Relaxed structures from a DFT study of Bi on La's site in La2O3 (P-3m1)

They can include metastable forms and reference structures, such as a clean host or a free molecule. Learned potentials proposed many of the starting structures, and made any amorphous part.

A periodic cell (BiLa23O36, charge -2), relaxed in r2SCAN with forces of up to 0.13 eV/Å left:
60
Lattice="7.8705 0 -6.1266 -3.9353 6.8161 -6.1266 3.9353 6.8161 6.1266" pbc="T T T"
O 1.937 5.649 -8.429
O 5.898 5.686 -8.293
La 5.943 7.967 -7.79
La 3.884 4.468 -7.664
La 1.925 7.814 -7.595
O 3.897 9.008 -7.207
O 5.526 3.461 -6.231
O 0.128 6.596 -6.212
O 3.762 6.415 -6.066
O 6.149 10.344 -6.122
La 3.907 9.114 -4.768
La -1.966 5.551 -4.657
La 5.705 5.671 -4.698
La 7.827 9.056 -4.677
La 0.036 9.196 -4.692
La 5.976 12.497 -4.688
La 3.999 2.231 -4.552
La 1.913 5.624 -4.602
Bi 8.123 2.426 -4.544
O 7.755 4.719 -4.248
O -1.861 7.8 -4.228
O 1.969 7.947 -4.061
O 5.811 7.936 -4.061
O 3.957 11.337 -4.063
O 6.058 1.222 -3.877
O -0.039 4.472 -3.874
O 7.902 11.309 -3.948
O 3.861 4.456 -3.847
O -0.007 9.091 -2.329
O 5.897 5.659 -2.213
O 9.724 5.686 -2.238
O 7.815 8.974 -2.244
O 3.914 9.058 -2.219
O 2.016 12.519 -2.202
O -0.003 2.253 -2.146
O 1.88 5.679 -2.109
O 3.915 2.191 -2.042
La 7.848 4.478 -1.68
La 5.855 7.937 -1.57
La 1.929 7.968 -1.577
La 3.943 11.332 -1.577
La -0.029 11.373 -1.556
La 3.906 4.537 -1.476
La 9.814 7.969 -1.468
La 1.895 1.09 -1.409
La -0.063 4.509 -1.414
O -0.067 7.029 -0.165
O 1.97 10.182 -0.051
O -0.027 13.302 -0.147
O 3.946 6.858 -0.021
O 7.922 6.874 0.04
O 5.826 10.188 -0.047
O 2.138 3.558 0.072
O 5.692 3.614 0.087
La 1.993 5.73 1.477
La 5.935 5.704 1.479
La 3.957 9.06 1.515
O 3.93 4.649 2.177
O 1.98 7.972 2.17
O 5.916 7.976 2.222

A periodic cell (BiLa23O36, charge -2), relaxed in r2SCAN with forces of up to 0.14 eV/Å left:
60
Lattice="7.8705 0 -6.1266 -3.9353 6.8161 -6.1266 3.9353 6.8161 6.1266" pbc="T T T"
O 1.94 5.666 -8.333
O 5.941 5.693 -8.215
La 5.993 7.985 -7.715
La 3.904 4.468 -7.616
La 1.95 7.866 -7.587
O 3.943 9.005 -7.185
O 5.476 3.34 -6.186
O 0.042 6.729 -6.142
O 6.135 10.422 -6.099
O 3.817 6.43 -6.008
O 7.817 4.782 -5.125
La 5.727 5.656 -4.699
La 3.93 9.085 -4.7
La 7.872 9.101 -4.653
La 0.004 9.17 -4.69
La 3.991 2.225 -4.557
Bi 7.973 2.495 -4.6
La -1.96 5.644 -4.606
La 1.939 5.641 -4.585
La 6.007 12.514 -4.618
O -2 7.907 -4.053
O -0.036 4.506 -3.956
O 5.843 7.928 -4.044
O 1.985 7.958 -4.046
O 3.971 11.333 -4.037
O 6.07 1.196 -3.873
O 7.933 11.362 -3.891
O 3.871 4.459 -3.848
O 0 9.14 -2.358
O 6.034 5.602 -2.286
O 9.655 5.651 -2.312
O -0.001 2.253 -2.187
O 7.828 8.98 -2.227
O 3.957 9.075 -2.191
O 2.025 12.522 -2.177
O 3.964 2.188 -2.104
O 1.912 5.701 -2.096
La 5.894 7.909 -1.573
La 1.92 8.011 -1.566
La -0.035 11.397 -1.554
La 3.954 4.529 -1.487
La 9.84 7.947 -1.476
La 3.939 11.338 -1.533
La 1.925 1.139 -1.414
La -0.007 4.482 -1.398
La 7.885 4.515 -1.349
O 0.004 7.313 -0.19
O -0.089 13.304 -0.165
O 2.284 3.449 -0.046
O 4.006 6.827 -0.018
O 7.914 6.784 0.017
O 1.972 10.222 -0.047
O 5.865 10.174 -0.031
O 5.726 3.623 0.075
La 2.025 5.744 1.431
La 5.92 5.701 1.534
La 3.968 9.081 1.499
O 3.926 4.648 2.171
O 2.006 7.973 2.164
O 5.911 7.973 2.225

A periodic cell (BiLa47O72, charge -2), relaxed in r2SCAN:
120
Lattice="-11.8058 -6.8161 0 0 -13.6322 0 -7.8705 0 12.2532" pbc="T T T"
O -7.852 -13.627 0.028
O -7.868 -6.801 0.026
O -5.885 -3.417 0.023
O -3.877 -13.614 0.074
O -3.994 -6.817 0.059
O -11.831 -15.658 1.034
La -9.731 -14.737 1.435
La -2.108 -7.919 1.423
La -5.849 -14.75 1.515
La -11.823 -11.368 1.497
La -3.889 -11.354 1.529
La -7.864 -11.347 1.499
La -9.894 -7.953 1.507
La -5.95 -7.928 1.514
La -7.877 -4.515 1.526
La -3.95 -4.536 1.5
La -1.911 -1.11 1.516
Bi -11.73 -17.941 1.562
O -7.806 -15.864 2.203
O -9.815 -12.485 2.167
O -5.905 -12.479 2.175
O -1.848 -12.45 2.233
O -11.811 -9.116 2.228
O -7.903 -9.087 2.17
O -4.005 -9.076 2.197
O -9.88 -5.696 2.181
O -5.904 -5.668 2.2
O -2.005 -5.684 2.178
O -3.907 -2.277 2.177
O -13.662 -14.863 3.834
O -9.948 -14.826 3.839
O -5.861 -14.738 3.963
O -11.818 -11.43 3.988
O -7.877 -11.353 3.953
O -3.927 -11.367 3.974
O -13.775 -7.952 3.97
O -9.855 -7.951 3.961
O -5.944 -7.934 3.964
O -3.93 -4.556 3.966
O -7.883 -4.532 3.973
La -13.814 -19.349 4.649
La -7.876 -15.867 4.616
La -13.777 -12.556 4.592
La -9.84 -12.528 4.587
La -5.912 -12.479 4.614
La -7.893 -9.08 4.62
La -3.937 -9.072 4.62
La -9.806 -5.708 4.614
La -5.909 -5.676 4.622
La -3.928 -2.284 4.615
La -11.809 -9.134 4.657
La -11.794 -15.933 4.761
O -11.816 -18.243 5.096
O -7.914 -13.624 6.047
O -15.724 -20.435 6.112
O -15.685 -13.675 6.058
O -11.808 -13.714 6.11
O -13.785 -10.257 6.127
O -9.854 -10.25 6.115
O -5.902 -10.197 6.118
O -7.907 -6.803 6.067
O -5.896 -3.398 6.095
O -14.025 -16.842 6.213
O -9.616 -16.819 6.17
O -11.824 -7.181 6.253
La -15.761 -18.14 7.638
La -15.733 -11.361 7.62
La -7.891 -11.344 7.646
La -13.74 -7.981 7.635
La -11.816 -4.568 7.581
La -7.869 -4.476 7.564
La -5.864 -1.095 7.64
La -13.814 -14.803 7.662
La -9.819 -14.765 7.656
La -11.809 -11.412 7.652
La -9.886 -7.982 7.66
La -5.958 -7.966 7.673
O -11.81 -15.946 8.248
O -13.767 -5.672 8.233
O -9.853 -5.673 8.203
O -5.899 -5.692 8.226
O -13.801 -12.514 8.286
O -9.827 -12.483 8.309
O -5.927 -12.47 8.281
O -15.748 -9.106 8.274
O -7.893 -9.089 8.271
O -7.81 -2.19 8.285
O -15.813 -15.871 8.366
O -11.811 -9.181 8.36
O -7.882 -4.497 9.912
O -15.738 -18.205 10.052
O -13.739 -14.772 10.113
O -9.876 -14.754 10.066
O -11.831 -11.454 10.061
O -15.745 -11.355 10.059
O -7.872 -11.35 10.069
O -17.653 -7.891 10.07
O -13.806 -7.929 10.069
O -9.841 -7.945 10.146
O -11.823 -4.547 10.101
O -17.78 -14.762 10.162
La -11.78 -15.923 10.737
La -13.797 -12.497 10.74
La -17.78 -12.449 10.706
La -15.753 -9.083 10.734
La -13.78 -5.679 10.727
La -9.791 -5.634 10.694
La -7.854 -2.243 10.716
La -17.731 -19.276 10.818
La -15.746 -15.915 10.764
La -9.816 -12.479 10.826
La -11.848 -9.145 10.751
La -7.907 -9.124 10.872
O -7.889 -6.347 12.096
O -17.336 -17.02 12.241
O -17.717 -10.216 12.213
O -13.824 -10.228 12.224
O -10.25 -10.224 12.186
O -9.835 -3.411 12.232
O -7.891 -0.366 12.174

A periodic cell (BiLa23O36, charge -4), relaxed in r2SCAN with forces of up to 0.22 eV/Å left:
60
Lattice="7.8705 0 -6.1266 -3.9353 6.8161 -6.1266 3.9353 6.8161 6.1266" pbc="T T T"
O 1.943 5.552 -8.304
O 5.948 5.642 -8.132
La 6.053 7.989 -7.744
La 3.916 4.458 -7.618
La 1.912 7.812 -7.616
O 3.944 8.929 -7.25
O 5.397 3.273 -6.264
O 0.034 6.652 -6.217
O 6.151 10.359 -6.133
O 3.782 6.41 -5.973
O 7.832 4.919 -5.195
La 3.913 9.051 -4.767
La 5.696 5.618 -4.669
La 7.883 9.082 -4.675
La -0.086 9.219 -4.68
La -1.944 5.614 -4.599
La 1.905 5.656 -4.606
La 5.993 12.445 -4.626
La 4.049 2.205 -4.511
Bi 7.837 2.906 -4.228
O 5.845 7.923 -4.112
O 1.938 7.987 -4.123
O 3.963 11.3 -4.075
O -0.025 4.475 -3.923
O 3.813 4.464 -3.862
O -1.666 7.706 -3.936
O 7.943 11.339 -3.903
O 5.791 0.896 -3.797
O 6.008 5.718 -2.265
O 7.816 8.982 -2.276
O 3.956 9.052 -2.273
O 0.07 9.212 -2.345
O 1.922 5.742 -2.155
O 9.67 5.735 -2.235
O 2.022 12.515 -2.201
O 0.009 2.239 -2.124
O 3.953 2.186 -2.057
La 5.904 7.946 -1.573
La 1.941 8.024 -1.605
La -0.05 11.432 -1.565
La 3.973 4.54 -1.511
La 3.924 11.305 -1.548
La 1.934 1.13 -1.386
La 0.057 4.475 -1.402
La 7.847 4.494 -1.367
La 9.821 7.978 -1.428
O 2.323 3.531 -0.202
O 0.09 7.349 -0.224
O 2.03 10.193 -0.052
O -0.021 13.327 -0.149
O 5.765 3.672 0.048
O 3.998 6.876 0.005
O 7.844 6.857 0.014
O 5.781 10.145 -0.043
La 5.952 5.727 1.512
La 2.036 5.761 1.475
La 3.987 9.066 1.515
O 3.947 4.694 2.159
O 2.017 7.994 2.195
O 5.916 7.983 2.267

A periodic cell (BiLa47O72, charge -4), relaxed in r2SCAN:
120
Lattice="-11.8058 -6.8161 0 0 -13.6322 0 -7.8705 0 12.2532" pbc="T T T"
O -7.831 -13.618 0.021
O -4.017 -6.803 0.063
O -11.817 -15.499 0.919
La -9.709 -14.731 1.462
La -5.839 -14.712 1.497
La -11.827 -11.367 1.489
La -7.849 -11.328 1.466
La -9.909 -7.969 1.508
La -5.973 -7.889 1.495
La -2.126 -7.922 1.471
La -7.982 -4.486 1.55
La -3.982 -4.532 1.475
La -1.93 -1.164 1.514
La -3.813 -11.321 1.553
Bi -11.821 -17.514 1.879
O -9.807 -12.459 2.142
O -5.88 -12.437 2.142
O -7.787 -15.832 2.2
O -11.819 -9.125 2.235
O -7.899 -9.08 2.15
O -4.038 -9.034 2.197
O -2.021 -5.657 2.161
O -5.948 -5.625 2.174
O -3.934 -2.281 2.173
O -2.192 -12.731 2.323
O -9.587 -5.913 2.312
O -13.699 -14.737 3.901
O -9.929 -14.727 3.891
O -7.869 -11.335 3.918
O -5.947 -7.902 3.945
O -3.956 -4.537 3.946
O -5.876 -14.705 3.952
O -11.819 -11.42 3.977
O -3.968 -11.304 4.023
O -9.871 -8.029 4.029
O -7.852 -4.472 4.04
O -13.774 -8.028 4.061
La -13.852 -19.349 4.611
La -7.901 -15.83 4.609
La -13.793 -12.501 4.598
La -9.834 -12.487 4.588
La -5.918 -12.449 4.595
La -7.874 -9.076 4.61
La -3.928 -9.03 4.615
La -9.774 -5.727 4.6
La -5.916 -5.657 4.61
La -3.962 -2.274 4.614
La -11.808 -15.956 4.738
La -11.815 -9.143 4.673
O -11.812 -18.293 5.031
O -7.903 -13.568 6.056
O -3.958 -13.593 6.1
O -13.802 -10.288 6.145
O -9.833 -10.289 6.138
O -5.936 -10.17 6.108
O -7.879 -6.811 6.06
O -3.92 -6.809 6.062
O -5.882 -3.348 6.103
O -13.991 -16.817 6.182
O -9.651 -16.799 6.178
O -11.804 -13.624 6.172
O -11.802 -7.167 6.279
La -11.807 -4.566 7.529
La -7.872 -4.441 7.531
La -15.754 -18.118 7.588
La -13.795 -14.768 7.622
La -9.841 -14.736 7.639
La -11.812 -11.418 7.643
La -15.739 -11.335 7.608
La -7.897 -11.336 7.646
La -13.737 -7.962 7.593
La -9.885 -7.97 7.644
La -5.961 -7.934 7.646
La -5.867 -1.064 7.623
O -11.812 -15.938 8.222
O -13.764 -5.655 8.17
O -9.837 -5.656 8.168
O -5.915 -5.657 8.203
O -7.819 -2.158 8.25
O -15.809 -15.844 8.3
O -13.822 -12.495 8.278
O -9.819 -12.467 8.34
O -5.921 -12.437 8.273
O -11.813 -9.168 8.328
O -15.749 -9.076 8.253
O -7.89 -9.084 8.267
O -7.887 -4.454 9.868
O -15.705 -18.187 9.964
O -13.729 -14.74 10.042
O -9.879 -14.748 10.045
O -11.855 -11.445 10.026
O -15.751 -11.332 10.04
O -17.661 -7.872 10.036
O -13.809 -7.889 10.006
O -17.78 -14.716 10.11
O -7.873 -11.347 10.099
O -9.839 -7.909 10.106
O -11.819 -4.55 10.051
La -15.735 -15.891 10.709
La -11.802 -15.911 10.704
La -13.791 -12.486 10.727
La -17.789 -12.414 10.68
La -11.856 -9.12 10.721
La -15.744 -9.048 10.711
La -13.791 -5.65 10.688
La -9.783 -5.603 10.666
La -7.855 -2.206 10.688
La -17.7 -19.242 10.804
La -9.839 -12.461 10.832
La -7.894 -9.114 10.829
O -7.887 -6.261 12.047
O -17.254 -17.005 12.053
O -10.307 -10.212 12.055
O -13.709 -16.997 12.202
O -11.802 -13.644 12.225
O -17.722 -10.21 12.179
O -13.867 -10.157 12.17
O -15.723 -6.781 12.172
O -9.852 -3.423 12.2
O -7.882 -0.349 12.152

A periodic cell (BiLa23O36, charge -3, atomic moments summing to 0.7 μB), relaxed in r2SCAN with forces of up to 0.20 eV/Å left:
60
Lattice="7.8705 0 -6.1266 -3.9353 6.8161 -6.1266 3.9353 6.8161 6.1266" pbc="T T T"
O 2.036 5.597 -8.465
O 5.98 5.849 -8.422
La 4.013 4.545 -7.68
La 1.924 7.824 -7.714
La 5.865 8.01 -7.521
O 3.815 9.132 -7.201
O 5.668 3.621 -6.291
O 0.417 6.474 -6.328
O 7.756 13.279 -6.286
O 3.956 6.51 -6.105
O 7.86 6.826 -6.123
O 6.195 10.209 -6.084
O -1.663 7.813 -5.179
La -1.933 5.568 -4.698
La 1.971 5.655 -4.66
La 3.925 9.095 -4.732
La 0.06 9.278 -4.674
La 6.014 12.503 -4.679
La 3.903 2.272 -4.591
La 5.824 5.617 -4.624
La 7.887 9.045 -4.608
Bi 8.366 2.163 -4.394
O 1.972 8.004 -4.085
O 3.97 11.349 -4.102
O 5.857 7.951 -4.042
O 7.973 11.304 -3.969
O 5.711 1.084 -3.941
O -0.003 4.491 -3.932
O 3.896 4.477 -3.891
O 7.743 4.583 -3.848
O -0.054 8.996 -2.275
O -0.023 2.289 -2.156
O 5.84 5.746 -2.181
O 1.895 5.77 -2.242
O 7.864 9.032 -2.19
O 3.907 9.07 -2.239
O 9.735 5.697 -2.099
O 2.032 12.503 -2.137
O 3.888 2.238 -2.024
La 1.957 7.965 -1.569
La 4.016 11.343 -1.595
La 0.001 4.56 -1.45
La 3.872 4.603 -1.487
La 7.772 4.63 -1.487
La 5.875 7.981 -1.525
La -0.033 11.344 -1.501
La 1.884 1.129 -1.408
La 9.859 7.983 -1.4
O 2.102 3.856 -0.084
O 7.763 6.85 -0.055
O 3.909 6.92 -0.036
O 1.986 10.153 0.006
O 5.857 10.194 -0.041
O 5.615 3.729 0.145
La 5.906 5.729 1.527
La 3.916 9.061 1.5
La 1.867 5.652 1.589
O 5.88 7.995 2.187
O 3.909 4.678 2.263
O 1.992 7.937 2.251

A periodic cell (BiLa23O36, charge +1, atomic moments summing to 0.9 μB), relaxed in r2SCAN with forces of up to 0.19 eV/Å left:
60
Lattice="7.8705 0 -6.1266 -3.9353 6.8161 -6.1266 3.9353 6.8161 6.1266" pbc="T T T"
O 5.932 5.713 -8.37
O 1.919 5.727 -8.292
La 3.922 4.576 -7.663
La 5.905 7.895 -7.564
La 1.916 7.979 -7.564
O 3.934 9.085 -7.374
O 2.046 3.405 -6.158
O 6.029 3.354 -6.186
O 4.036 6.516 -6.059
O 7.842 6.652 -6.107
O -0.131 6.923 -6.108
O 6.111 10.454 -6.059
Bi 7.872 2.274 -4.905
La 2.038 5.632 -4.656
La 3.936 9.086 -4.693
La 7.882 9.171 -4.656
La 3.975 2.239 -4.645
La 5.934 5.643 -4.612
La -1.962 5.731 -4.646
La -0.047 9.078 -4.613
La 5.919 12.54 -4.611
O -0.001 4.562 -4.062
O 1.986 7.95 -4.036
O 5.898 7.969 -4.034
O 3.923 11.344 -4.036
O 6.186 1.312 -3.868
O 7.884 4.209 -3.866
O 3.99 4.485 -3.945
O -2.261 8.109 -3.869
O 7.892 11.436 -3.947
O 0.001 2.275 -2.313
O 3.948 2.232 -2.241
O 1.986 5.669 -2.228
O 5.969 5.699 -2.165
O 9.796 5.69 -2.242
O -0.015 9.021 -2.166
O 3.938 9.088 -2.165
O 7.872 9.11 -2.229
O 1.947 12.485 -2.227
La 1.958 1.135 -1.609
La 0.002 4.537 -1.608
La 1.991 7.918 -1.554
La 5.925 7.986 -1.552
La 9.844 7.963 -1.607
La 3.896 11.36 -1.558
La 3.974 4.542 -1.536
La -0.023 11.329 -1.533
La 7.919 4.573 -1.435
O -0.011 0.141 -0.06
O 1.85 3.326 -0.06
O 3.895 6.751 -0.031
O 8.033 6.875 0.018
O 1.933 10.289 -0.034
O 5.596 3.473 0.065
La 3.935 9.087 1.419
La 5.828 5.645 1.471
La 1.919 5.659 1.481
O 1.954 7.938 2.068
O 5.918 7.945 2.067
O 3.858 4.524 2.182

A periodic cell (BiLa23O36, charge -1, atomic moments summing to 0.7 μB), relaxed in r2SCAN with forces of up to 0.16 eV/Å left:
60
Lattice="7.8705 0 -6.1266 -3.9353 6.8161 -6.1266 3.9353 6.8161 6.1266" pbc="T T T"
O 1.946 5.662 -8.308
O 5.962 5.69 -8.195
La 3.929 4.476 -7.603
La 1.958 7.88 -7.588
La 5.993 7.969 -7.639
O 3.947 9.082 -7.391
O 7.786 13.377 -6.25
O 5.579 3.281 -6.209
O -0.006 6.782 -6.127
O 6.137 10.416 -6.068
O 3.851 6.516 -6.022
O 7.845 4.648 -4.925
Bi 7.878 2.36 -4.669
La 5.767 5.674 -4.685
La 3.911 9.083 -4.715
La -0.026 9.156 -4.665
La 3.976 2.22 -4.597
La -1.949 5.668 -4.584
La 1.954 5.653 -4.596
La 7.885 9.119 -4.65
La 6.001 12.488 -4.601
O 5.845 7.945 -4.06
O 3.955 11.331 -4.058
O -2.068 7.962 -3.963
O 1.968 7.961 -4.041
O 6.063 1.178 -3.899
O -0.019 4.535 -3.934
O 3.896 4.471 -3.901
O 7.949 11.375 -3.873
O 6.02 5.618 -2.281
O 9.662 5.625 -2.316
O -0.009 9.133 -2.295
O 3.99 2.189 -2.178
O 0.002 2.281 -2.16
O 7.819 9.001 -2.229
O 3.946 9.086 -2.226
O 2.009 12.503 -2.197
O 1.935 5.7 -2.114
La 5.872 7.927 -1.576
La 1.934 8.007 -1.56
La 1.971 1.144 -1.473
La 3.953 4.508 -1.507
La 9.826 7.945 -1.505
La 3.929 11.337 -1.538
La -0.034 11.407 -1.532
La 0.022 4.511 -1.393
La 7.873 4.592 -1.307
O 2.253 3.366 -0.13
O 0.047 7.197 -0.131
O 3.99 6.832 -0.018
O 7.917 6.771 -0.003
O 1.986 10.241 -0.025
O 5.873 10.175 -0.028
O 5.706 3.576 0.084
La 2.012 5.76 1.423
La 5.884 5.691 1.525
La 3.965 9.109 1.503
O 3.894 4.625 2.169
O 2.01 7.975 2.173
O 5.904 7.971 2.201

A periodic cell (BiLa23O36, charge -2), relaxed in r2SCAN with forces of up to 0.13 eV/Å left:
60
Lattice="7.8705 0 -6.1266 -3.9353 6.8161 -6.1266 3.9353 6.8161 6.1266" pbc="T T T"
O 1.974 5.692 -8.387
O 5.945 5.726 -8.281
La 1.978 7.913 -7.726
La 5.941 7.981 -7.706
La 3.935 4.52 -7.622
O 3.938 9.093 -7.078
O 5.603 3.554 -6.171
O 0.13 6.785 -6.203
O 3.868 6.49 -6.046
O 6.236 10.313 -6.041
La 5.804 5.656 -4.678
La 3.94 9.085 -4.712
La 0.034 9.19 -4.679
La 5.979 12.406 -4.68
La 3.887 2.296 -4.62
La -1.961 5.637 -4.609
La 1.95 5.694 -4.621
La 7.879 9.065 -4.61
Bi 7.862 2.257 -4.488
O 5.841 1.092 -4.139
O 7.868 4.584 -4.088
O -1.912 7.935 -4.103
O 1.987 7.991 -4.008
O 5.87 7.951 -4.006
O 3.956 11.326 -4.011
O -0.011 4.512 -3.907
O 3.868 4.502 -3.896
O 7.947 11.322 -3.885
O 5.903 5.678 -2.264
O -0.004 9.086 -2.255
O 3.958 2.22 -2.166
O 1.891 5.728 -2.16
O 2.047 12.54 -2.156
O 0.001 2.269 -2.14
O 9.785 5.692 -2.141
O 7.876 8.999 -2.145
O 3.937 9.091 -2.147
La 7.822 4.569 -1.574
La 3.912 4.564 -1.501
La 5.888 7.924 -1.54
La 1.956 7.979 -1.539
La 0.029 11.367 -1.495
La 3.97 11.361 -1.545
La 1.957 1.15 -1.414
La 0.004 4.524 -1.411
La 9.859 7.962 -1.402
O 2.238 3.605 -0.056
O 7.748 6.713 -0.085
O -0.022 6.936 -0.065
O 3.938 6.842 -0.002
O 1.991 10.204 -0.001
O 5.877 10.219 -0.004
O 0.048 13.289 -0.033
O 5.65 3.641 0.076
La 2 5.702 1.523
La 5.917 5.692 1.51
La 3.935 9.088 1.528
O 3.927 4.621 2.24
O 2.003 7.952 2.229
O 5.883 7.98 2.219

A periodic cell (BiLa23O36, charge -2), relaxed in HSE06:
60
Lattice="7.8705 0 -6.1266 -3.9353 6.8161 -6.1266 3.9353 6.8161 6.1266" pbc="T T T"
O 1.939 5.66 -8.336
O 5.948 5.692 -8.208
La 6.001 7.989 -7.721
La 3.906 4.463 -7.616
La 1.953 7.857 -7.596
O 3.944 9.004 -7.171
O 5.458 3.332 -6.192
O 0.046 6.735 -6.143
O 6.142 10.437 -6.097
O 3.808 6.404 -6
O 7.815 4.787 -5.138
La 5.72 5.651 -4.693
La 3.923 9.086 -4.694
La 7.872 9.104 -4.654
La 0.004 9.181 -4.682
La 3.994 2.226 -4.553
Bi 7.977 2.501 -4.586
La -1.951 5.641 -4.593
La 1.94 5.642 -4.575
La 6.011 12.508 -4.615
O 5.835 7.926 -4.052
O -0.031 4.504 -3.958
O -1.99 7.904 -4.045
O 1.983 7.958 -4.044
O 3.967 11.331 -4.037
O 6.072 1.192 -3.873
O 7.941 11.365 -3.89
O 3.869 4.457 -3.843
O 0.001 9.147 -2.357
O 6.033 5.603 -2.283
O 9.649 5.645 -2.314
O -0.004 2.254 -2.183
O 7.822 8.975 -2.236
O 3.952 9.076 -2.191
O 2.027 12.526 -2.179
O 3.97 2.181 -2.112
O 1.909 5.702 -2.091
La 5.886 7.911 -1.588
La 1.914 8.012 -1.574
La -0.034 11.405 -1.552
La 3.953 4.521 -1.485
La 9.83 7.943 -1.493
La 3.936 11.337 -1.542
La 1.932 1.142 -1.435
La -0.003 4.482 -1.399
La 7.885 4.512 -1.347
O 0.004 7.337 -0.196
O -0.099 13.3 -0.17
O 2.303 3.443 -0.051
O 4.011 6.824 -0.019
O 7.924 6.784 0.023
O 1.975 10.224 -0.049
O 5.857 10.176 -0.032
O 5.719 3.634 0.085
La 2.027 5.74 1.438
La 5.918 5.705 1.542
La 3.97 9.083 1.508
O 3.925 4.655 2.177
O 2.006 7.969 2.157
O 5.911 7.977 2.221

A periodic cell (BiLa23O36, charge -4), relaxed in HSE06 with forces of up to 0.22 eV/Å left:
60
Lattice="7.8705 0 -6.1266 -3.9353 6.8161 -6.1266 3.9353 6.8161 6.1266" pbc="T T T"
O 1.949 5.538 -8.306
O 5.955 5.648 -8.121
La 6.066 7.997 -7.748
La 3.924 4.451 -7.619
La 1.912 7.795 -7.63
O 3.945 8.919 -7.23
O 5.375 3.255 -6.269
O 0.042 6.64 -6.226
O 6.154 10.374 -6.134
O 3.774 6.378 -5.957
O 7.827 4.942 -5.218
La 3.908 9.047 -4.755
La 5.68 5.607 -4.652
La 7.88 9.089 -4.68
La -0.081 9.227 -4.67
La -1.929 5.618 -4.59
La 1.909 5.653 -4.595
La 6.004 12.439 -4.613
La 4.047 2.188 -4.515
Bi 7.841 2.965 -4.209
O 5.84 7.918 -4.118
O 1.938 7.988 -4.121
O 3.964 11.302 -4.08
O 3.812 4.446 -3.853
O -0.017 4.473 -3.923
O -1.638 7.705 -3.923
O 7.957 11.345 -3.902
O 5.771 0.879 -3.797
O 5.999 5.717 -2.257
O 7.803 8.977 -2.285
O 3.952 9.055 -2.275
O 0.075 9.23 -2.34
O 9.665 5.734 -2.23
O 1.925 5.75 -2.155
O 2.025 12.51 -2.21
O 0.006 2.241 -2.118
O 3.959 2.178 -2.063
La 5.889 7.945 -1.579
La 1.941 8.034 -1.607
La 3.926 11.301 -1.554
La -0.053 11.448 -1.562
La 3.971 4.527 -1.507
La 1.939 1.123 -1.412
La 0.068 4.479 -1.411
La 7.84 4.479 -1.384
La 9.804 7.983 -1.448
O 2.335 3.528 -0.207
O 0.098 7.385 -0.232
O -0.012 13.316 -0.157
O 5.767 3.692 0.049
O 7.834 6.848 0.009
O 3.997 6.878 0.013
O 5.764 10.14 -0.046
O 2.044 10.197 -0.05
La 5.949 5.728 1.519
La 2.036 5.764 1.487
La 3.986 9.069 1.518
O 3.941 4.698 2.163
O 2.014 7.996 2.192
O 5.911 7.983 2.264

A periodic cell (BiLa23O36, charge -2), relaxed in DD-RSH-CAM:
60
Lattice="7.8705 0 -6.1266 -3.9353 6.8161 -6.1266 3.9353 6.8161 6.1266" pbc="T T T"
O 1.938 5.663 -8.339
O 5.953 5.694 -8.207
La 6.006 7.99 -7.72
La 3.906 4.462 -7.616
La 1.954 7.854 -7.599
O 3.946 9.002 -7.153
O 5.442 3.325 -6.192
O 0.048 6.738 -6.146
O 6.15 10.448 -6.096
O 3.807 6.384 -5.995
O 7.814 4.776 -5.153
La 5.719 5.644 -4.689
La 3.922 9.085 -4.69
La 7.871 9.106 -4.652
La 0.003 9.186 -4.679
Bi 7.976 2.495 -4.589
La -1.951 5.644 -4.587
La 1.942 5.642 -4.571
La 6.016 12.508 -4.613
La 3.998 2.226 -4.549
O 5.83 7.922 -4.054
O -0.034 4.506 -3.963
O -1.996 7.91 -4.037
O 1.985 7.959 -4.044
O 3.967 11.328 -4.04
O 6.078 1.195 -3.868
O 7.945 11.368 -3.887
O 3.871 4.455 -3.838
O 0 9.147 -2.361
O 6.036 5.604 -2.283
O 9.644 5.647 -2.317
O -0.004 2.256 -2.187
O 7.819 8.972 -2.24
O 3.951 9.075 -2.19
O 2.029 12.529 -2.183
O 3.975 2.178 -2.114
O 1.906 5.702 -2.092
La 5.884 7.911 -1.596
La 1.908 8.013 -1.579
La -0.035 11.407 -1.554
La 3.953 4.519 -1.484
La 9.827 7.943 -1.504
La 3.937 11.338 -1.548
La 1.936 1.144 -1.448
La -0.002 4.482 -1.406
La 7.887 4.516 -1.333
O 0.004 7.355 -0.197
O -0.102 13.291 -0.172
O 2.314 3.441 -0.052
O 1.976 10.225 -0.051
O 4.011 6.821 -0.017
O 7.93 6.781 0.024
O 5.851 10.177 -0.035
O 5.714 3.645 0.088
La 2.024 5.738 1.442
La 5.915 5.704 1.548
La 3.97 9.085 1.512
O 3.921 4.659 2.179
O 2.006 7.967 2.156
O 5.911 7.979 2.223
